Calculated properties

crystal & symmetry & case & experimental value & theory & remark & result \\
\hline
AlAg & P6̄m2, hexagonal & - & - & revPBE & - & density of states within about 0.2 eV of the Fermi level 0.252 states/eV per atom; mean Fermi velocity 10.27 10⁵ m/s \\
HgZnS2 & P2 & +2.4% uniaxial strain along [001], other dimensions held & - & DFT (PBEsol) & - & energy relative to the unstrained cell 3.735 meV/atom; uniaxial stress, positive in tension 2.639 GPa \\
Si2CGe & Pm & - & - & DFT (PBEsol) & - & lattice constant a 6.213 Å; lattice constant b 3.403 Å; lattice constant c 8.438 Å; density 3.931 g/cm³; mean distance to the nearest neighbour 2.027 Å; β of the conventional cell 90.11 ° \\
ordered Mg₀.₅Zn₀.₅O & P3m1, trigonal & [112̄0] axis strained uniaxially by +1.5% & - & DFT (PBEsol) & - & static dielectric constant 8 \\
Ti₂ZrSr₃O₉ & P4/mmm, tetragonal & - & - & r2SCAN meta-GGA & - & volume 13 Å³/atom \\
SnGeSi₂O₈ & Cmm2, orthorhombic & - & - & AM05 & - & mean electron effective mass 0.30 m_e \\
PbSiGe₂ & P4̄m2, tetragonal & +0.5% biaxial strain parallel to (001) & - & rSCAN & - & density of states within about 0.2 eV of the Fermi level 0.051 states/eV per atom \\
Sr2MgWO6 & P4/mcc & - & - & DFT (PBEsol) & doubtful & mean electron effective mass 1.36 m_e \\
C₅Si & P3m1, trigonal & -1.5% biaxial strain parallel to (0001) & - & non-SCC DFTB+LJ (tight binding) & - & mean electron effective mass 0.58 m_e \\
CrPS₄ & C2/m, monoclinic & ferromagnetic (110) sheets with alternating magnetization & CrPS4 (C2/m): optical gap 1.4 eV (optical absorption edge), ordered moment 2.8 μB (for Cr, 3 K, neutron powder diffraction) & HSE06 hybrid DFT & - & calculated smallest direct gap 2.646 eV; largest spin moment on one atom 2.769 μB \\
Al₅Ag₃ & P4/mmm, tetragonal & - & - & DFT (PBEsol) & - & volume 16 Å³/atom \\
TiSi₂ & I4/mmm, tetragonal & constrained to the TiAl₂ lattice & - & WC & - & density of states within about 0.2 eV of the Fermi level 1.088 states/eV per atom; mean Fermi velocity 3.321 10⁵ m/s \\
Cr₂GeO₄F₂ & Pnma, orthorhombic & - & - & DFT (PBEsol) & not the ground state & net magnetic moment 0.7 μB/atom \\
AlNi & C2/m, monoclinic & +1% biaxial strain parallel to (010) & - & EAM (force field) & - & energy relative to the unstrained cell 2.343 meV/atom; mean in-plane stress, positive in tension 3.055 GPa \\
Cd₄Sn₂Se₃Te₃ & Cm, monoclinic & - & - & DFT (PBEsol) & - & formation energy -0.4 eV/atom \\
Zr₂SnCaO₆ & P4/mmm, tetragonal & - & - & DFT (PBEsol) & - & density 5.213 g/cm³; mean distance to the nearest neighbour 2.218 Å; lattice constant a 4.112 Å; lattice constant c 8.236 Å; mean distance from the Ca site to its 12 nearest neighbours 2.870 Å \\